Within MACE-MPA-0 (machine-learned potential), tetragonal CaFeNP in P4/nmm, #129 is found to have an elastic constant C44 of 80.60 GPa, a Poisson's ratio (Hill average) of 0.273, a longitudinal speed of sound in a polycrystal of 7.639 km/s, a transverse speed of sound in a polycrystal of 4.271 km/s and an elastic Debye temperature of 599.8 K. Within AM05, a substitutional Si impurity at the Sb site (Si_Sb) (site 1 of 3) in monoclinic Al2In2PSb3 in Pm, #6 (1 out of 12) (remark: doubtful: it includes the strain energy of another functional's geometry) is found to have a substitution energy of 0.67 eV. Within PBEsol, the (11-20) face of trigonal GaInPSb in P3m1, #156 (d_slab = 8.4 Å) is found to have an ionization energy of 4.86 eV. A substitutional Cl impurity at the O site (Cl_O) in tetragonal Br2CoO2Sr2 in I4/mmm, #139 (1 out of 10) was studied in r2SCAN+D3(BJ), where its lattice constant a equals 4.132 Å, its lattice constant c equals 16.18 Å, its mean distance from the doped site to its 2 nearest neighbours equals 2.286 Å and its change in volume per atom equals 2.246 %. A substitutional Nb impurity at the vanadium site (Nb_V) (site 1 of 2) in orthorhombic intermetallic V3Cr5 in Cmmm, #65 (1 out of 12) was studied in r²SCAN, where its substitution energy equals 0.70 eV. triclinic As10P2Ru4Y in P1, #1 was studied in r²SCAN, where its volume equals 17.8 Å³/atom. The (001) face of monoclinic intermetallic CaIrGaAl in C2/m, #12 (d_slab = 21.3 Å) was studied in HSE06, where its calculated band gap equals 0.00 eV. Within DD-r2SCANH, a substitutional W impurity at the In site (W_In) in hexagonal GaInO3 in P6_3/mmc, #194 (1 out of 8) is found to have a calculated widest gap near the Fermi level of 3.338 eV, a calculated gap between filled and empty levels of 0.655 eV, a net spin moment of the cell of 3 μB and a largest spin moment on one atom of 1.765 μB. As measured, undoped GaInO3 (β-Ga2O3 type, C2/m) has a band gap of 3.3 eV (approximate). Within SevenNet-0 (machine-learned potential), a substitutional Ga impurity at the Si site (Ga_Si) (site 3 of 3) in monoclinic Y2Ir3Si5 (yttrium iridium silicide) in C2/c, #15 (1 out of 20) is found to have a substitution energy of 0.51 eV. Within WC, the (100) face of orthorhombic Cu2ZnO3 (copper zinc oxide) in Pmmn, #59 (d_slab = 5.9 Å) (remark: doubtful: it includes the strain energy of another functional's geometry) is found to have a surface energy of 1.21 J/m2. tetragonal intermetallic MgSc5Pt4 in P4/mmm, #123 was studied in PBEsol, where its elastic constant C44 equals 54.51 GPa, its Poisson's ratio (Hill average) equals 0.314, its longitudinal speed of sound in a polycrystal equals 3.929 km/s, its transverse speed of sound in a polycrystal equals 2.048 km/s and its elastic Debye temperature equals 259.5 K. A substitutional Sc impurity at the Nb site (Sc_Nb) in rhombohedral intermetallic Nb2Zn3Ga in R-3m, #166 (1 out of 8) was studied in rVV10, where its density of states within about 0.4 eV of the Fermi level equals 0.532 states/eV per atom. A substitutional S impurity at the As site (S_As) (site 1 of 5) in monoclinic As5GaIn5Sb in Cm, #8 (1 out of 15) was studied in r2SCAN+SOC (remark: doubtful: it includes the strain energy of another functional's geometry), where its substitution energy equals -0.04 eV. A substitutional Al impurity at the Ga site (Al_Ga) in hexagonal V2GaC (vanadium gallium carbide) in P6_3/mmc, #194 (1 out of 8) was studied in GAM, where its substitution energy equals 0.28 eV. The (010) face of orthorhombic IrPdSi2 (iridium palladium silicide) in Pmc2_1, #26 (d_slab = 6.1 Å) was studied in r²SCAN, where its surface energy equals 1.99 J/m2. monoclinic intermetallic Zr5Ru in C2/m, #12 was studied in PBEsol+DMFT, where its largest lasting moment of a d shell in the paramagnet equals 0.063 μB, its largest instantaneous moment of a d shell equals 1.484 μB and its mass enhancement of the quasiparticles equals 1.015. Neutral Zr on the Pt site (Zr_Pt) (next to 4 Mg and 4 Zr) in trigonal intermetallic Mg2ZrPt3 in P-3m1, #164 (cell size N_atoms = 36) was studied in OFR2, where its density of states within about 0.4 eV of the Fermi level equals 0.582 states/eV per atom. Within HSE06, the (010) face of orthorhombic intermetallic SrPtCuAl5 in Imm2, #44 (d_slab = 7.3 Å) (remark: doubtful: it includes the strain energy of another functional's geometry) is found to have a surface energy of 1.29 J/m2. Within r2SCAN+D3(BJ), a substitutional F impurity at the O site (F_O) (site 2 of 4) in monoclinic ZrVO4 (zirconium vanadium oxide) in C2/m, #12 (doped with 4.17% fluorine) is found to have a net spin moment of the cell of 7 μB and a largest spin moment on one atom of 1.573 μB. Within PBEsol, a substitutional Re impurity at the Ga site (Re_Ga) (site 2 of 2) in monoclinic Ga2S3 (1 out of 12) is found to have a substitution energy of 3.37 eV. Within OFR2, cubic intermetallic TiCu5 in F-43m, #216 is found to have a calculated band gap of 0.00 eV. Within r²SCAN, the (11-20) face of trigonal MgHgTe2 (magnesium mercury telluride) in P3m1, #156 (d_slab = 4.6 Å) is found to have a calculated band gap of 2.50 eV. Within r²SCAN, neutral H in an interstitial position (H_i) in orthorhombic Ba2In2O5 (barium indium oxide) in Pmm2, #25 (cell size N_atoms = 36) is found to have a calculated widest gap near the Fermi level of 0.350 eV and a calculated gap between filled and empty levels of 0.070 eV. As measured, Ba2In2O5 (Ima2) has an optical gap of 2.94 eV (at an unstated temperature, by diffuse reflectance spectroscopy, on a polycrystal). A (001) slab of Ta4NbC5 (tantalum niobium carbide) (thickness ≈ 9 Å, Hf substituted for the outermost Ta) was studied in HISS, where its density of states within about 0.2 eV of the Fermi level equals 0.157 states/eV per atom. Neutral Se on the Ag site (Se_Ag) (site 2 of 2) in monoclinic Ag2Rb2Se2Te2Zr in C2, #5 (cell size N_atoms = 36) was studied in PBEsol (remark: doubtful: the moment doesn't fit the electron count, so bands are partly filled on this k-mesh), where its net spin moment of the cell equals 0.502 μB and its largest spin moment on one atom equals 0.083 μB. Within DD-r2SCANH, a substitutional P impurity at the O site (P_O) (site 7 of 8) in monoclinic AgNb3O8 (silver niobium oxide) in Cm, #8 (1 out of 24) is found to have a calculated gap between filled and empty levels of 1.780 eV, a net spin moment of the cell of 1 μB and a largest spin moment on one atom of 0.281 μB. Within optB88-vdW, rhombohedral ZrTa2WC4 (zirconium tantalum tungsten carbide) in R3m, #160 is found to have a density of states within about 0.2 eV of the Fermi level of 0.324 states/eV per atom. Within r²SCAN, a substitutional Br impurity at the vanadium site (Br_V) (site 1 of 3) in trigonal Ba5V5O14 (barium vanadium oxide) in P-3m1, #164 (1 out of 5) is found to have a mean distance from the doped site to its 6 nearest neighbours of 3.568 Å and a change in volume per atom of 23.84 %. A substitutional Os impurity at the Fe site (Os_Fe) (next to 8 Fe) in trigonal Fe2Si (iron silicide) in P-3m1, #164 (1 out of 24) was studied in LDA (remark: doubtful: it includes the strain energy of another functional's geometry), where its substitution energy equals 3.57 eV. Within r2SCAN+rVV10, monoclinic Bi3Ge4InTe10 in Pm, #6 is found to have a lattice constant a of 7.362 Å, a lattice constant b of 4.235 Å and a lattice constant c of 17.79 Å. Within PBEsol, the (0001) face of trigonal Cs2TaBr6 (cesium tantalum bromide) in P-3m1, #164 (d_slab = 6.3 Å) is found to have a surface energy of 0.04 J/m2. A substitutional Cd impurity at the Ag site (Cd_Ag) in tetragonal intermetallic W4Ag in I4/m, #87 (1 out of 5) was studied in r2SCAN+rVV10, where its density of states within about 0.4 eV of the Fermi level equals 0.704 states/eV per atom.